Calculated properties

Cd4STe3 in Pmn21 by LC-ωPBE -> calculated largest energy gap near the Fermi level 6.287 eV, calculated HOMO-LUMO energy gap ΔE_HL 6.287 eV
ordered Ga₀.₇₅Al₀.₂₅N in R3m, neutral V_Ga (site 2 of 3), 32-atom supercell by HSE06 -> calculated largest energy gap near the Fermi level 1.210 eV, calculated HOMO-LUMO energy gap ΔE_HL 1.210 eV, total spin moment per cell 3 μB, largest atomic spin magnetic moment 0.683 μB [measured: Ga0.75Al0.25N (alloy, P63mc): band gap = 3.95 eV (film, 106 nm, 300 K, spectroscopic ellipsometry)]
beta-CoSO₄, neutral V_O (1-fold site), 48-atom supercell by HSE06 (remark: not the ground state) -> calculated largest energy gap near the Fermi level 4.076 eV, calculated HOMO-LUMO energy gap ΔE_HL 4.076 eV, total spin moment per cell 24 μB, largest atomic spin magnetic moment 2.699 μB
BeAs₂ in P2₁/c, neutral V_As (site 3 of 4), 48-atom supercell by evGW0@r²SCAN -> calculated largest energy gap near the Fermi level 0.530 eV, calculated HOMO-LUMO energy gap ΔE_HL 0.530 eV
delafossite InAgO₂ in R3̄m, Ca_In, 1 out of 7 by r²SCAN+D3(BJ)-ATM -> calculated largest energy gap near the Fermi level 1.071 eV, calculated HOMO-LUMO energy gap ΔE_HL 0.000 eV [measured: undoped InAgO2 (3-layer polytype, R-3m): band gap = 2.05 eV (powder, diffuse reflectance)]
BaH₅O₃Cl in P4/nmm by vdW-DF2 -> calculated largest energy gap near the Fermi level 5.098 eV, calculated HOMO-LUMO energy gap ΔE_HL 5.098 eV
CdSe in R3m, neutral Liᵢ, 24-atom supercell by r²SCAN -> calculated largest energy gap near the Fermi level 1.024 eV, calculated HOMO-LUMO energy gap ΔE_HL 0.000 eV [measured: undoped CdSe (hexagonal (α)): band gap = 1.7 eV (direct)]
Sn₃CdMg₂O₆ in Cm, neutral V_Cd, 48-atom supercell by LDA -> calculated largest energy gap near the Fermi level 1.147 eV, calculated HOMO-LUMO energy gap ΔE_HL 0.089 eV
AsNbO₄ in P1̄, Si_As, 1 out of 6 by HSE06 -> calculated largest energy gap near the Fermi level 2.332 eV, calculated HOMO-LUMO energy gap ΔE_HL 2.332 eV, total spin moment per cell 1 μB, largest atomic spin magnetic moment 0.127 μB
FeAs2O in Pmc21, neutral O vacancy, 32-atom cell by evGW0@r²SCAN -> calculated largest energy gap near the Fermi level 0.836 eV, calculated HOMO-LUMO energy gap ΔE_HL 0.836 eV
ordered Sn₀.₂₅Ge₀.₇₅O₂ in P2/m, N_O (site 3 of 4), 1 out of 32 by r²SCAN+D3(BJ)-ATM -> calculated largest energy gap near the Fermi level 1.866 eV, calculated HOMO-LUMO energy gap ΔE_HL 1.866 eV
Zn₃Hg₆TeS₅Se₃ in P1, closely spaced dopants by HSE06 -> calculated largest energy gap near the Fermi level 0.702 eV, calculated HOMO-LUMO energy gap ΔE_HL 0.702 eV